Task: estimate the the RPA on the volume (on r²SCAN's orbitals) result for elpasolite Cs2LiLaBr6 (Fm-3m).
Answer: volume in the random-phase approximation 34.87 Å3/atom

Q: What does the RPA on the volume (on r²SCAN's orbitals) give for Mg4TeSe2S (P-4m2)?
A: The volume in the random-phase approximation is 26.71 Å3/atom.

Task: estimate the the RPA on the volume (on r²SCAN's orbitals) result for Mg3Ag7Hg2 (P4/mmm).
Answer: volume in the random-phase approximation 18.15 Å3/atom

Task: estimate the the RPA on the volume (on r²SCAN's orbitals) result for SrY2Rh9 (R-3m).
Answer: volume in the random-phase approximation 17.46 Å3/atom

Q: What does the RPA on the volume (on PBEsol's orbitals) give for Na2S4O6·2H2O (C2)?
A: The volume in the random-phase approximation is 13.32 Å3/atom.

Q: What does the RPA on the volume (on r²SCAN's orbitals) give for AlB2-type ThSi2?
A: The volume in the random-phase approximation is 20.28 Å3/atom.
When it is measured, the volume is 19.35 Å³/atom (diffraction).

Task: estimate the the RPA on the volume (on PBEsol's orbitals) result for Na3VO4 (Pmn21).
Answer: volume in the random-phase approximation 14.85 Å3/atom

Q: What does the RPA on the volume (on r²SCAN's orbitals) give for Li3BN2 (P42/mnm)?
A: The volume in the random-phase approximation is 9.24 Å3/atom.
Experimentally, it has a volume of 9.45 Å³/atom (diffraction).

Q: What does the RPA on the volume (on r²SCAN's orbitals) give for alpha-Al2O3 (R-3c)?
A: The volume in the random-phase approximation is 8.60 Å3/atom.
In the lab, Al2O3 (R-3c) shows a volume of 8.49 Å³/atom (298 K, diffraction).

Q: What does the RPA on the volume (on r²SCAN's orbitals) give for Th4Ge3N2 (C2/m)?
A: The volume in the random-phase approximation is 23.63 Å3/atom.

Task: estimate the the RPA on the volume (on PBEsol's orbitals) result for Na4GeO4 (P-1).
Answer: volume in the random-phase approximation 13.57 Å3/atom

Q: What does the RPA on the volume (on r²SCAN's orbitals) give for AlSiO3(OH) phase Egg?
A: The volume in the random-phase approximation is 7.83 Å3/atom.

Task: estimate the the RPA on the volume (on r²SCAN's orbitals) result for YAl2Si2 (P-3m1).
Answer: volume in the random-phase approximation 20.03 Å3/atom
In experiments on it, the volume is 20.06 Å³/atom (diffraction).

Task: estimate the the RPA on the volume (on PBEsol's orbitals) result for Na4SiO4 (P-1).
Answer: volume in the random-phase approximation 12.79 Å3/atom
In experiments on Na4SiO4 (P-1), the volume is 12.71 Å³/atom (diffraction).

Q: What does the RPA on the volume (on r²SCAN's orbitals) give for Th3AsN3 (R3m)?
A: The volume in the random-phase approximation is 19.49 Å3/atom.

Task: estimate the the RPA on the volume (on r²SCAN's orbitals) result for Th2Cu2Sn (P4/mbm).
Answer: volume in the random-phase approximation 22.60 Å3/atom

Task: estimate the the RPA on the volume (on r²SCAN's orbitals) result for scheelite-type BaMoO4 (I41/a).
Answer: volume in the random-phase approximation 16.70 Å3/atom
As measured, it has a volume of 16.67 Å³/atom (298 K, diffraction).

Task: estimate the the RPA on the volume (on r²SCAN's orbitals) result for Th2PdSi3 (Fmmm).
Answer: volume in the random-phase approximation 20.63 Å3/atom

Task: estimate the the RPA on the volume (on r²SCAN's orbitals) result for ordered Mg0.5Zn0.5S (P-4m2).
Answer: volume in the random-phase approximation 21.07 Å3/atom

Q: What does the RPA on the volume (on r²SCAN's orbitals) give for B2 ScRu?
A: The volume in the random-phase approximation is 16.39 Å3/atom.
As measured, ScRu (Pm-3m) has a volume of 16.43 Å³/atom (diffraction).

Task: estimate the the RPA on the volume (on PBEsol's orbitals) result for Na5ReO6 (C2/m).
Answer: volume in the random-phase approximation 11.91 Å3/atom
In experiments on Na5ReO6 (C2/m), the volume is 10.83 Å³/atom (diffraction).

Task: estimate the the RPA on the volume (on r²SCAN's orbitals) result for LiSnS2 (R-3m).
Answer: volume in the random-phase approximation 18.82 Å3/atom

Task: estimate the the RPA on the volume (on r²SCAN's orbitals) result for Mg2CdZnS4 (I-42m).
Answer: volume in the random-phase approximation 22.29 Å3/atom

Q: What does the RPA on the volume (on r²SCAN's orbitals) give for Fe2NiB (I-4)?
A: The volume in the random-phase approximation is 9.91 Å3/atom.